Simulation summary

triclinic Hg2(S3)(SO4) (space group P-1) | DFT-HSE06 | theoretical energy band gap: 2.25 eV
rhombohedral Ba4CuZn3Si19 (space group R3c), (10-14) surface plane | DFT-r2SCAN | specific surface energy: 0.92 J m-2
HfAs2O5 (space group Pbcn) | DFT-HSE06 | theoretical minimum vertical gap between the valence and conduction bands: 4.07 eV | theoretical band gap with SOC: 4.04 eV
hexagonal YHg2 (space group P6/mmm) | DFT-r2SCAN | formation energy from the elements: -0.49 eV per atom
cubic Ca9Sn7Se16 (space group Pm-3n) | r2SCAN+rVV10 | density: 4.81 g/cm^3 | cohesive energy: 4.22 eV per atom
hexagonal Mo2GaN (space group P63/mmc) | DFT-r2SCAN | magnetic moment: 0.00 Bohr magnetons per atom
orthorhombic samarium aluminate, ion: Cu, by: interstitial, directions: 1 | a search for hops corrected in HSE06 (with a learned potential, which alone relaxed some or all structures) | HSE06 migration barrier of interstitial Cu along the lowest-energy path: 0.79 eV
Sr5Bi2Te2 (space group P21) | r2SCAN+rVV10 | magnetic moment: 0.00 Bohr magnetons per atom
Tm6MgSb2 (space group P-62m) | DFT-r2SCAN (remark: 4f levels left out) | theoretical energy band gap: 0.00 eV
tetragonal magnesium indium telluride (space group I-4) | r2SCAN+rVV10 | modulus of rigidity: 14 GPa | Young's modulus: 37 GPa
rhombohedral MnCu4O2 (space group R-3) | DFT-r2SCAN (remark: the magnetic order is undecided) | highest magnetic moment on any atom: 4.06 Bohr magnetons | net magnetization: 0.00 T | absolute spin polarisation at the Fermi level: 0.00 % | energy of the lowest non-ferromagnetic order relative to the ferromagnetic state: -52 meV per magnetic atom
triclinic Li4Mg2GeSi3Te4S8 (space group P1) | DFT-HSE06 | theoretical minimum vertical gap between the valence and conduction bands: 2.20 eV | theoretical band gap with SOC: 2.14 eV
tetragonal CuInHfS4 (space group P4122), (110) surface plane, slab: large | the study of adsorption in HSE06+D4 (starting from r2SCAN+rVV10's structures) | HSE06-D4 adsorption energy of CO: -0.70 eV
orthorhombic HoCoSi (space group Pnma) | DFT-r2SCAN | V/N: 16.3 Å³ per atom
Cu7Zr16N16Se12 (space group Pm) | DFT-r2SCAN | formation energy from the elements: -1.48 eV per atom
trigonal MgSi4C4O (space group P3m1) | DFT-PBEsol | V/N: 10.2 Å³ per atom
triclinic PtIn14Ge6S28 (space group P-1), (001) surface plane | DFT-r2SCAN | specific surface energy: 0.23 J m-2
trigonal Ta4Al2C3 (space group P-3m1), (0001) surface plane, slab: large | the study of adsorption in BEEF-vdW (on RPBE's structures) | BEEF-vdW ensemble spread of the H* binding energy: 0.16 eV | BEEF-vdW ensemble spread of the N* binding energy: 0.41 eV | BEEF-vdW ensemble uncertainty in the adsorption energy difference between H and N: 0.29 eV
tetragonal V2Tc2Si (space group I4/mmm) | DFT-r2SCAN | V/N: 13.2 Å³ per atom
orthorhombic Sc2AuN (space group Cmcm), no spin | DFT-r2SCAN | V/N: 15.5 Å³ per atom
cubic La2O3 (space group Ia-3), (111) surface | DFT-r2SCAN | ionization potential (IP): 4.91 eV
orthorhombic K3CuGeSi3 (space group Pmn21) | DFT-r2SCAN | magnetic moment: 0.00 Bohr magnetons per atom
monoclinic CmTi2O6 (space group C2/m), (10-1) surface plane, on: anion | r2SCAN+U | adsorption energy of atomic hydrogen on a surface anion: -1.88 eV
triclinic ordered Hf0.75Zr0.25O2 (space group P1) | an optimally tuned hybrid (PBE-based, with a spin-orbit correction) | theoretical energy difference ΔEg between the smallest direct and fundamental band gaps using the optimally tuned (OT) hybrid: 0.07 eV
monoclinic CaLa2HfO6 (space group P21/c) | a hybrid's calculation of manganese's light (HSE06 ΔSCF on r2SCAN+U's structure, scaled to measurement) | emission energy Eem of Mn²⁺: 1.91 eV
hexagonal Ti2SiB2 (space group P-6m2) | DFT-r2SCAN | magnetic moment: 0.00 Bohr magnetons per atom
orthorhombic ZrIrSi (space group Pnma), (013) surface plane | DFT-r2SCAN | specific surface energy: 2.28 J m-2
tetragonal KPtGa6 (space group P4/mmm), (201) surface plane | DFT-r2SCAN | specific surface energy: 0.74 J m-2
tetragonal ordered IrGa0.5Al0.5 (space group P4/mmm) | DFT-r2SCAN | V/N: 13.6 Å³ per atom
cubic Zr3Cu3Zn14 (space group Im-3) | DFT-r2SCAN | bulk modulus: 108 GPa
monoclinic Na3Fe5O9 (space group C2/c) | r2SCAN+U | bulk modulus: 95 GPa
Hf2TiWC4 (space group P2/m), (111) surface | DFT-r2SCAN | specific surface energy: 1.60 J m-2